DFT results

We ran HSE03 on rutile-type silica (at 9 GPa) and found that its calculated min. direct gap is 7.302 eV. Experimentally, SiO2 (P42/mnm) at ambient pressure has an optical gap of 8.75 eV (single crystal, 290 K, optical absorption threshold).
When indium monotelluride [P6$_{3}$/mmc, No. 194] is calculated with LDA (remark: doubtful: the gap is so narrow that the bands may be crossed or inverted), the calculated min. direct gap is 0.291 eV. When InTe (P63/mmc) is measured, the band gap is 1.8 eV (film, 2 layers, scanning tunnelling spectroscopy).
We ran HSE06@PBE on Zn$_{2}$MgTe$_{3}$ [Pmm2, No. 25] and found that its calculated min. direct gap is 2.153 eV.
We ran HSE06@PBE on zinc aluminate spinel (+2.25% uniaxial strain along [111], other dimensions held) and found that its calculated min. direct gap is 5.644 eV.
We ran HSE06@PBE on CdI2-type magnesium bromide [P$\bar{3}$m1, No. 164] (-0.5% biaxial strain in the (0001) plane) and found that its calculated min. direct gap is 5.625 eV. In experiments on unstrained MgBr2 (P-3m1), the band gap is 8.2 eV.
We ran HSE03 on LuScTa2O8 [P2] and found that its calculated min. direct gap is 5.494 eV.
When ZrAl$_{2}$CaO$_{6}$ [P4/mmm, No. 123] is calculated with HSE06@PBE, the calculated min. direct gap is 4.446 eV.
When Pb3Ti2SnO9 [P4mm] (+1.5% biaxial strain in the (001) plane) is calculated with HSE, the calculated min. direct gap is 3.131 eV.
When germanium dioxide [C2/c, No. 15] (+1% biaxial strain in the (001) plane, other dimensions held) is calculated with HSE06@PBE, the calculated min. direct gap is 5.487 eV. When unstrained GeO2 (rutile, P42/mnm) is measured, the band gap is 4.68 eV (10 K, optical absorption).
When Ba$_{4}$GeBr$_{4}$ [P$\bar{4}$3m, No. 215] is calculated with GGA-PBE (remark: doubtful: the gap is so narrow that the bands may be crossed or inverted), the calculated min. direct gap is 0.099 eV.
When MoW$_{2}$S$_{6}$ [P3m1, No. 156] (-3% biaxial strain in the (0001) plane) is calculated with PBE0@PBE, the calculated min. direct gap is 3.314 eV.
We ran HSE06@PBE on ordered AlAs$_{0.5}$Sb$_{0.5}$ [Cm, No. 8] (+1.6% biaxial strain in the (100) plane) and found that its calculated min. direct gap is 1.159 eV.